Calculated properties

crystal & symmetry & system & observed & theory & remark & result \\
\hline
C14 Laves phase TaCo2 & - & under biaxial strain of +1% in the (0001) plane & - & DFT-PBEsol & - & density of states N(E) averaged over approximately E_F ± 0.4 eV 1.448 states/eV per atom; energy relative to the unstrained structure 3.952 meV/atom; average in-plane stress (tensile positive) 5.076 GPa \\
C10Br8N2 & #14 & - & - & r2SCAN+rVV10+SOC & - & theoretical smallest valence-to-conduction band gap at the same k-point 2.543 eV \\
In4BAs3Sb2 & #160 & (11-20) biaxial strain, ε_∥ = +1.5%, ε_⊥ = 0 & - & DFT-PBEsol & - & energy relative to the unstrained structure 4.878 meV/atom; average in-plane stress (tensile positive) 1.914 GPa \\
Mg2MnSe3 & Imm2 & - & - & PET-OMat-S (machine-learned potential) & - & average volume per atom 26.5 Å³ per atom \\
Zr4RhCu & #65 & - & - & PET-MAD-S 1.6 (machine-learned potential) & without LO-TO splitting & maximum zone-center phonon frequency (no LO-TO splitting) 222 cm-1 \\
TiMnAu4Zn2 & #123 & - & - & DFT-PBEsol & - & density of states N(E) averaged over approximately E_F ± 0.2 eV 0.573 states/eV per atom; DOS spin polarization near E_F -5.37 %; highest spin magnetic moment among all atomic sites 3.781 μ_B \\
ordered In0.5Ga0.5S & #156 & - & - & MACE-MPA-0+D3(BJ) (machine-learned potential) & - & bulk elastic modulus 30 GPa \\
Ni3Al3Si & #166 & - & - & DFT-r2SCAN & - & average volume per atom 12.7 Å³ per atom \\
Ba3Zn2Sn4 & C2/m & -1% biaxial strain in the (001) plane & - & optB88-vdW & - & density of states N(E) averaged over approximately E_F ± 0.2 eV 0.263 states/eV per atom \\
RbBeAs & #194 & - & - & DFT-r2SCAN & - & Debye characteristic temperature from elastic data 324.1 K \\
ordered KZr0.5Ti0.5O3 & #8 & +1.6% uniaxial deformation along [100] & - & DFT-r2SCAN & - & average volume per atom 13.5 Å³ per atom \\
CrRuP & Pnma & +2.4% biaxial strain in the (001) plane, other dimensions held & - & DFT-r2SCAN & - & mean nearest-neighbour distance 2.401 Å; shortest bond length from Cr to its first coordination sphere 2.568 Å; maximum distance from Cr to its first-shell neighbors 3.339 Å \\
PtNi8 & #139 & FM state & - & DFT-HSE06 & - & theoretical energy gap 0.00 eV \\
Co3Cd2 & #123 & - & - & SevenNet-0 (machine-learned potential) & doubtful: it relaxed to a cell whose proportions differ from the given one's by over 8%; without LO-TO splitting & maximum zone-center phonon frequency (no LO-TO splitting) 224 cm-1 \\
Sn3S2Te4 & P3m1 & +4.5% uniaxial strain along [11-20] & - & HSE06+D3(BJ) & - & theoretical energy gap 0.00 eV \\
Xe & #225 & - & Xe (solid): band gap 9.3 eV (direct) & LDA+SOC & - & theoretical energy gap 5.38 eV \\
Pd5AgP & #123 & - & - & DFT-r2SCAN & - & density of states N(E) averaged over approximately E_F ± 0.2 eV 0.421 states/eV per atom \\
Ti2Ir2Co2ZnGa & P-4m2 & - & - & DFT-r2SCAN & - & second-order elastic constant C13 177.2 GPa; second-order elastic constant C33 245.7 GPa; second-order elastic constant C44 119.8 GPa; highest spin magnetic moment among all atomic sites 1.127 μ_B; ν_H 0.338; v_L (polycrystal) 5.122 km/s \\
LiVPtZn & #216 & - & - & DFT (LDA) & - & bulk elastic modulus 169 GPa \\
Sr3LaRuZnO8 & #38 & under biaxial strain of +1.6% in the (100) plane & - & MACE-MPA-0+D3(BJ) (machine-learned potential) & - & energy relative to the unstrained structure 4.106 meV/atom; average in-plane stress (tensile positive) 2.847 GPa \\
Ga2Al2N3P & #160 & - & - & DFT-HSE06 & - & theoretical energy gap 0.00 eV \\
BaCaHf2O6 & P4/mmm & - & - & DFT-PBEsol & - & theoretical energy gap 3.59 eV \\
CaMn2Sb2 & #164 & (0001) biaxial strain, ε_∥ = +3%, ε_⊥ = 0 & - & DFT-PBEsol & not the ground state; doubtful & energy relative to the unstrained structure 10.70 meV/atom \\
AgCu2Cl4 & #111 & under 4 GPa & - & DFT-r2SCAN & - & volume change -11.52 % \\
Ru2CoPt4Ti & #123 & - & - & DFT-r2SCAN & not the ground state & density of states N(E) averaged over approximately E_F ± 0.2 eV 0.705 states/eV per atom; DOS spin polarization near E_F -7.19 %; highest spin magnetic moment among all atomic sites 2.300 μ_B \\
Cs2AuP & #63 & - & - & DFT-HSE06 & - & average volume per atom 35.7 Å³ per atom \\
InAs & #63 & - & InAs (F-43m): volume 27.79 Å³/atom (diffraction) & DFT-PBEsol & - & average volume per atom 22.9 Å³ per atom \\
Li4SrAs2 & #166 & - & - & PBEsol+D3(BJ) & - & effective mass of electrons 0.38 m0 \\
Sc2GeO4 & #227 & under 8 GPa & - & DFT-r2SCAN & - & average volume per atom 12.5 Å³ per atom \\
BaGa2B2O7 & #155 & - & - & MACE-MPA-0 (machine-learned potential) & without LO-TO splitting & maximum zone-center phonon frequency (no LO-TO splitting) 1206 cm-1 \\
BaYCu2Sn2 & #164 & - & - & vdW-DF-cx & - & average volume per atom 24.8 Å³ per atom \\
LiRhNiGa & #216 & - & - & PET-OMat-S (machine-learned potential) & without LO-TO splitting & maximum zone-center phonon frequency (no LO-TO splitting) 445 cm-1 \\